{"formula": "MgZnSbI", "sg": "P3m1", "xc": "LDA", "remark": "without LO-TO splitting", "top optical phonon [cm-1]": 316}
{"formula": "ordered MoS0.75Se0.75Te0.5", "sg": "Pm", "case": "under biaxial strain of -3% in the (001) plane", "xc": "PBE+D3(BJ)", "volume [Å³/atom]": 18.9}
{"formula": "2H-WSe2", "sg": "P63/mmc", "case": "-2.4% uniaxial strain along [0001]", "xc": "MACE-MPA-0+D3(BJ) (machine-learned potential)", "energy relative to the unstrained cell [meV/atom]": 3.489, "uniaxial stress, positive in tension [GPa]": -2.383}
{"formula": "Sc3C2Cl", "sg": "P-3m1", "xc": "PBE", "remark": "doubtful", "hole mass (harmonic mean over directions) [m_e]": 0.401}
{"formula": "ordered CdSe0.25S0.25Te0.5", "sg": "Pm", "case": "under biaxial strain of +2.4% in the (001) plane", "xc": "PBEsol", "energy relative to the unstrained cell [meV/atom]": 6.387, "mean in-plane stress, positive in tension [GPa]": 1.525}
{"formula": "ordered NbS1.5Se0.5", "case": "two-dimensional structure", "xc": "PBEsol", "remark": "doubtful", "work function [eV]": 6.03}
{"formula": "PdRuCo8", "sg": "P2/m", "xc": "PBEsol", "lattice constant a [Å]": 6.157, "lattice constant b [Å]": 2.530, "lattice constant c [Å]": 7.466, "density [g/cm³]": 10.04, "mean distance to the nearest neighbour [Å]": 2.434, "β of the conventional cell [°]": 105.2}
{"formula": "Ge2SbGaTe5", "sg": "P3m1", "case": "-1.6% biaxial strain in the (0001) plane", "xc": "PBE", "density of states within about 0.2 eV of the Fermi level [states/eV per atom]": 0.315}
{"formula": "PtSe2", "case": "sheet, +4% uniaxial strain in its plane, at right angles to a shortest lattice vector, other dimensions held", "xc": "GLLB-SC", "calculated band gap [eV]": 1.81}
{"formula": "CoCu2", "sg": "I4/mmm", "xc": "vdW-DF-cx", "density of states within about 0.2 eV of the Fermi level [states/eV per atom]": 0.845, "mean Fermi velocity [10⁵ m/s]": 3.498, "spin polarisation near the Fermi level [%]": -61.84, "largest spin moment on one atom [μB]": 1.527}
{"formula": "wurtzite gallium monoarsenide", "sg": "P6_3mc", "xc": "PBEsol", "lowest optical phonon at the zone centre (negative if imaginary) [cm⁻¹]": 53.13}
{"formula": "TiMoAl2", "sg": "P4/mmm", "xc": "PBE", "calculated band gap [eV]": 0.00}
{"formula": "ordered In0.5Ga0.5S", "sg": "P3m1", "xc": "HSE06@PBE", "calculated smallest direct gap [eV]": 1.774}
{"formula": "Cu2InScO4", "sg": "P2/m", "xc": "MACE-MPA-0+D3(BJ) (machine-learned potential)", "bulk modulus [GPa]": 130}
{"formula": "WMoN2", "sg": "P63/mmc", "case": "+3% uniaxial strain along [1-100]", "xc": "LDA", "volume [Å³/atom]": 9.9}
{"formula": "VCoSi", "sg": "F-43m", "case": "+3% uniaxial strain along [001]", "experiment": "unstrained VCoSi (Pnma): volume 12.23 Å³/atom (293 K, diffraction)", "xc": "PBEsol", "volume [Å³/atom]": 13.1}